Calculated properties

SnSi3O8 (C2/m), -3% biaxial strain in the (010) plane by PET-OMat-S (machine-learned potential) -> V/N 8.7 Å3/atom
CdZnS₂ (P3m1, No. 156) by PBE -> cell parameter a 4.008 Å, c lattice constant 6.630 Å, ρ 4.355 g/cc, average nearest-neighbour interatomic distance 2.412 Å, minimum first-shell coordination distance d_min of S 2.351 Å, maximum distance from S to its first-shell neighbors 2.558 Å
CdMnS₂ (Cm, No. 8) by LDA (remark: doubtful: it includes the strain energy of another functional's geometry) -> formation energy -0.63 eV per atom
4H-zinc monosulfide, relaxed from P63mc by TPSS (remark: doubtful: it includes the strain energy of another functional's geometry) -> ΔE relative to R3m (form 1) 0.070 meV atom⁻¹
MoReS₄ (P6̄m2, No. 187), under 1 GPa pressure by PBE+D3(BJ) -> V/N 16.6 Å3/atom
In₂Ga₅As₇ (P1, No. 1), (100) biaxial strain, ε = -2.4% by r2SCAN -> cell parameter a 3.996 Å, b lattice parameter 9.279 Å, c lattice constant 9.786 Å, ρ 5.565 g/cc, average nearest-neighbour interatomic distance 2.448 Å, minimum first-shell coordination distance d_min of As 2.406 Å
HgZnSTe (R3m, No. 160), under 6 GPa pressure by LDA -> lowest q = 0 optical phonon frequency ν_opt (minus sign if imaginary) 21.06 cm⁻¹
rhenium ditelluride (ReTe₂) (P3̄m1, No. 164) by rev-vdW-DF2 -> net magnetic moment μ 0.34 Bohr magnetons per atom
Zr3Cl4F2, sheet, +1.5% uniaxial strain in its plane, at right angles to a shortest lattice vector, other dimensions held by HSE06@PBE -> calculated E_gap 1.70 eV
wurtzite gallium monophosphide, +1% [112̄0] uniaxial strain, lateral dimensions fixed by GFN1-xTB (tight binding) -> strain-induced change in total energy 0.857 meV atom⁻¹, uniaxial stress (tension positive) 1.210 GPa
germanium(IV) oxide (GeO₂) (C222₁, No. 20) by PET-OMat-S (machine-learned potential) -> lowest q = 0 optical phonon frequency ν_opt (minus sign if imaginary) -59.07 cm⁻¹
CsAgF₃ (I4/mcm, No. 140), (001) biaxial strain, ε = +2.4% by PBEsol -> density of states N(E) averaged over approximately EF ± 0.2 eV 0.215 states/eV per atom, strain-induced change in total energy 2.586 meV atom⁻¹, direction-averaged in-plane stress σip (positive for tension) 1.000 GPa
Ti₄CN₃ (C2/m, No. 12), (010) biaxial strain, ε = -2% by PBE -> V/N 9.4 Å3/atom
molybdenum sulfoselenide (MoSeS) (P6̄m2, No. 187) by LDA -> calculated smallest valence-to-conduction band gap at the same k-point 1.454 eV
W₃Ti (R3̄m, No. 166) by LDA (VWN) -> calculated E_gap 0.00 eV
MoGeSi (I4mm, No. 107), -1.5% [001] uniaxial strain by LDA -> calculated E_gap 0.00 eV
ScBN2 (P-6m2) by SevenNet-l3i5 (machine-learned potential) (remark: doubtful: it includes the strain energy of another functional's geometry) -> formation energy 0.22 eV per atom
Hf₂TiN₃ (P3̄m1, No. 164) by vdW-DF-cx -> density of states N(E) averaged over approximately EF ± 0.2 eV 0.329 states/eV per atom
MoSeTe (P6̄m2, No. 187), P6̄m2 chemical order, 7% hetero-pairs by LDA -> calculated E_gap 0.28 eV
TiCoCu₂ (Pmmm, No. 47), +1.5% [100] uniaxial strain by PBE -> density of states N(E) averaged over approximately EF ± 0.2 eV 0.657 states/eV per atom, average Fermi velocity 3.021 10⁵ m/s, degree of spin polarisation around EF -20.95 %, max. atomic spin moment ms 0.581 μ_B, strain-induced change in total energy 1.353 meV atom⁻¹, uniaxial stress (tension positive) 2.037 GPa
CoPt2Si6 (P-3m1) by SevenNet-l3i5 (machine-learned potential) -> Voigt–Reuss–Hill shear modulus 20.14 GPa, modulus of elasticity (Hill average) 57.77 GPa, c11 176.6 GPa, c12 122.3 GPa, c13 130.2 GPa, c33 197.6 GPa
Hf₃Zr₂N₅ (R3̄m, No. 166), (0001) biaxial strain, ε = -1% by PBE -> strain along the (0001) plane normal 0.866 %
cadmium diiodide (CdI₂) (P4₂/nmc, No. 137) by PBEsol+D3(BJ) -> V/N 37.1 Å3/atom [observed: CdI2 (P3m1): volume = 35.47 Å³/atom (diffraction)]
rhombohedral graphite (carbon), initial space group R3̄m, form 2 by GFN1-xTB (tight binding) -> V/N 8.5 Å3/atom [observed: volume = 8.74 Å³/atom (diffraction)]